Computed values

SrCaI3Br [No. 12] | r²SCAN+D3(BJ) | average distance from I to its 3 nearest neighbors: 3.200 angstrom | average distance from Br to its 3 nearest neighbors: 3.003 angstrom
Ba6Se3Te2S [No. 12] | TM (remark: doubtful) | conduction-band effective mass: 0.41 m0
TiCoPtGa [No. 119] | TM | density of electronic states g(E) within roughly 0.2 eV on either side of the Fermi level: 0.341 states/eV per atom | average band velocity magnitude at EF: 2.355 10⁵ m/s
Nb2Pd2LiAg [No. 38], same cell size and shape as Zr2Pd2LiAg | r2SCAN meta-GGA | density of electronic states g(E) within roughly 0.2 eV on either side of the Fermi level: 0.738 states/eV per atom
LiInC [No. 216] | RPA@r²SCAN | E_f: 0.30 eV per atom
InGaTe2 [No. 123], at a pressure of 1.5 GPa | r²SCAN+rVV10 | calculated band gap Eg: 0.00 eV
Co4PdPt3 [No. 139] | DFT-LDA | magnetic moment: 1.09 μ_B/atom
C16 Zr2Ni | optB86b-vdW (remark: doubtful: it includes the strain energy of another functional's geometry) | E_f: -0.35 eV per atom [measured: formation enthalpy = -112 kJ/mol (powder, calorimetry)]
V2SiMoC4 [No. 156], -1.5% equibiaxial strain in (0001) | PET-MAD-S 1.6 (machine-learned potential) | mean atomic volume: 11.2 A^3/atom
HAlO2 [R3m] | DSH | calculated minimum direct energy gap: 9.597 eV
MgHgS2 [No. 31] | PBEsol+D3(BJ) (remark: doubtful) | hole conductivity effective mass (directional harmonic mean): 0.608 m0
MoRuIrO6 [No. 156], +1% biaxial (0001) strain at constant perpendicular cell length | PET-OMat-S (machine-learned potential) (remark: without LO-TO splitting) | top zone-centre optical mode: 583 cm⁻¹
BaMgGaSn2 [No. 119] | SCAN+rVV10 (remark: doubtful: it includes the strain energy of another functional's geometry) | E_f: -0.51 eV per atom
Sc2GeS4 [No. 166] | MACE-MPA-0+D3(BJ) (machine-learned potential) | softest optical mode frequency at q = 0 (negative if unstable): 23.44 cm⁻¹
Sn4TiS4Se6 [No. 156] | rVV10 | E_f: -0.52 eV per atom
InSnSb [P3m1] | HSE06 hybrid DFT | bulk modulus B0: 37 GPa
ZrTiW2Si2 [No. 99] | r²SCAN-L | mean atomic volume: 16.5 A^3/atom
Ti5Si [No. 155] | DFT (PBEsol) (remark: without LO-TO splitting) | top zone-centre optical mode: 392 cm⁻¹
Ga2AlBP4 [No. 160], -2.25% equibiaxial strain in (11-20) | DFT (PBEsol) (remark: without LO-TO splitting) | top zone-centre optical mode: 746 cm⁻¹
Ca3Cd2Cu2As4 [No. 164], -2.25% equibiaxial strain in (11-20) | HSE06 hybrid DFT | mean atomic volume: 21.2 A^3/atom
GaAl4As5 [No. 82] | GFN1-xTB (tight binding) | softest optical mode frequency at q = 0 (negative if unstable): 79.86 cm⁻¹
Be2Zn3CdSe4Te2 [P1] | DFT (PBEsol) | static relative permittivity: 10.4
L12 Ag3In, [110]–[001] shear strain: +1.8% | DFT (PBEsol) | softest optical mode frequency at q = 0 (negative if unstable): 96.39 cm⁻¹
MoRuNi2 [C2/m] | DFT (PBEsol) | mean atomic volume: 12.3 A^3/atom